DFT results

Task: estimate the r2SCAN+rVV10 result for Sc2AsSe (space group P63/mmc).
Answer: density ρ 4.96 g/cm³, energy above the convex hull of competing phases -11 meV atom⁻¹, cohesion energy 5.34 eV/atom and density of states at the Fermi level 0.52 per eV per atom

Task: estimate the r2SCAN result for Gd2WO6 (space group P212121, orthorhombic).
Answer: rigidity modulus 61 GPa and Young modulus 161 GPa

Task: estimate the r2SCAN+U result for Ag3V4O12 (space group P1, triclinic).
Answer: magnetic moment per atom 0.00 Bohr magnetons per atom

Q: What does r2SCAN give for MnRuGe (space group P-62m, hexagonal)?
A: The volume per atom is 14.4 Å3/atom.

Q: What does r2SCAN, against HSE06's band edges give for phosphorus at an interstitial site in Al7BN8 (space group Cm, monoclinic)?
A: The donor transition level below the conduction band minimum is 2.05 eV, the acceptor level above the VBM is 3.34 eV and the distance of the deepest charge transition level from the closer band edge is 2.05 eV.

Q: What does HSEsol give for Zn8Ge8Sb15Se (space group C2, monoclinic)?
A: The volume per atom is 27.6 Å3/atom.

Q: What does vdW-DF-cx give for TaTe5 (space group Cmcm, orthorhombic)?
A: The volume per atom is 29.8 Å3/atom.

Task: estimate the HSE06 result for orthorhombic ZnGeN2.
Answer: calculated band gap Eg 3.26 eV
Measurements on it find a band gap of 3.2 eV (powder, diffuse reflectance at room temperature).